ordered Sn0.5Si0.5O2 in #3, biaxial ε∥ = -0.8%, (100) plane
functional: MACE-MPA-0 (machine-learned potential)
volume: 14.6 Å³ per atom

Fe in #229, biaxial ε∥ = -0.8%, (001) plane
functional: MACE-MPA-0 (machine-learned potential)
volume: 11.8 Å³ per atom
expt.: unstrained Fe (Im-3m): volume = 11.78 Å³/atom (diffraction)

ordered GeS0.25Se0.75 in #74
functional: SevenNet-l3i5 (machine-learned potential)
volume: 23.0 Å³ per atom

WP in #187, P = 10 GPa
functional: r2SCAN+rVV10
volume: 13.9 Å³ per atom
expt.: WP (Pnma) at ambient pressure: volume = 14.39 Å³/atom (diffraction)

Al6Co2Pt in #123, P = 4 GPa
functional: EAM (force field)
volume: 16.3 Å³ per atom

Pb5SnC4Ge2 in #156
functional: DFT-PBEsol
volume: 21.2 Å³ per atom

HfZr3CN3 in R3m, +1.5% uniaxial strain along [1-100]
functional: DFT-PBEsol
volume: 12.0 Å³ per atom

ordered PtS0.5Se0.25Te1.25 in #156
functional: DFT (LDA)
volume: 22.1 Å³ per atom

Zr7P4O8 in #2, +1.5% strain applied along the [010] axis
functional: DFT-PBEsol
volume: 15.9 Å³ per atom

ordered PTa0.5Nb0.5O4 in #119
functional: MACE-MPA-0 (machine-learned potential)
volume: 11.2 Å³ per atom

ordered Cs0.5Rb0.5AgF3 in #123, P4/mmm-ordered, unlike-pair fraction 33%
functional: DFT (LDA)
volume: 15.6 Å³ per atom

WNbSi4 in #38, biaxial ε∥ = +1.2%, (010) plane
functional: DFT-PBEsol
volume: 14.3 Å³ per atom